First-principles data

With PBEsol, we obtain for BaZn2 (Imma) a net moment of 0.00 μB/atom. With r2SCAN, we obtain for LiUNbO6 (P21/c) a net moment of 0.00 μB/atom. With r2SCAN, we obtain for TaOs (P4/mmm) (remark: the magnetic order is undecided) a net moment of 0.10 μB/atom. With PBEsol, we obtain for Ti2Ni5Pt (Cmcm) a net moment of 0.00 μB/atom. With r2SCAN, we obtain for RbInP2O7 (P21/c) a net moment of 0.00 μB/atom. With r2SCAN, we obtain for Ca2AuBi (Fm-3m) a net moment of 0.00 μB/atom. With r²SCAN+U, we obtain for MnCrIr2O5F3 (Pmn21) a net moment of 0.00 μB/atom. Calculations on MgHfPt2Sb2 (I-42d) with optB86b-vdW yield a net moment of 0.00 μB/atom. Calculations on barium metaniobate (P63/mcm) with r2SCAN yield a net moment of 0.00 μB/atom. Calculations on LiGe (I41/a) with r2SCAN yield a net moment of 0.00 μB/atom. Calculations on Be7BP3 (Amm2) with r2SCAN yield a net moment of 0.00 μB/atom. With r2SCAN, we obtain for EuNiGe (Pnma) a net moment of 2.33 μB/atom. With r2SCAN, we obtain for Li2MgTi2O6 (C2/m) a net moment of 0.00 μB/atom. With r2SCAN, we obtain for Ti6GeSb (Pm-3) a net moment of 0.68 μB/atom. Calculations on Tm4Nb2O11 (P-1) with PBE (remark: 4f moments left out) yield a net moment of 0.00 μB/atom. Calculations on LiCa3RuO6 (R-3c) with r2SCAN yield a net moment of 0.00 μB/atom. With r2SCAN, we obtain for Li2Cu3Al (P4/mmm) a net moment of 0.00 μB/atom. Calculations on Tl4SBr2 (P4mm) with r²SCAN+rVV10 yield a net moment of 0.00 μB/atom. With r²SCAN+rVV10, we obtain for manganese chromate (P21/c) a net moment of 0.00 μB/atom. Experiment gives Mn0.5Cr0.5O2 (alloy, orthorhombically distorted rutile, CaCl2 type, Pnnm) a saturation moment per atom of 0.107 μB. With r²SCAN+rVV10, we obtain for BaCdPb (P63/mmc) a net moment of 0.00 μB/atom. With r²SCAN+U, we obtain for MnVF4 (P2) a net moment of 0.00 μB/atom. With r²SCAN+U, we obtain for FePaO4 (I41md) a net moment of 0.00 μB/atom. Calculations on SrCaGe (Pnma) with PBE yield a net moment of 0.00 μB/atom. Calculations on sodium lanthanum oxide (R-3m) with r2SCAN yield a net moment of 0.00 μB/atom. Calculations on K2CuTaS4 (Fddd) with r2SCAN yield a net moment of 0.00 μB/atom. With r2SCAN, we obtain for CsRbCo2O5 (R3) a net moment of 0.00 μB/atom. With r²SCAN+U, we obtain for Cs2MnCl5 (P4/mmm) a net moment of 0.00 μB/atom. With r2SCAN, we obtain for LiCuFeF6 (P42nm) a net moment of 0.00 μB/atom. With r2SCAN, we obtain for iron palladium (R-3m) a net moment of 1.69 μB/atom. Measurements on FePd (alloy, Fm-3m) find a saturation moment per atom of 1.685 μB (magnetic induction). Calculations on LaGe2SbSe6 (R3) with rev-vdW-DF2 yield a net moment of 0.00 μB/atom. With r²SCAN+rVV10, we obtain for sodium nickel fluoride (Pm-3m) a net moment of 0.00 μB/atom. Experimentally, NaNiF3 (phase not stated) has a saturation moment per atom of 0.0118 μB (in a saturating field, 77 K, weak ferromagnetic moment of canted antiferromagnet). With r2SCAN, we obtain for Li3RuZn2 (P4/mmm) a net moment of 0.00 μB/atom.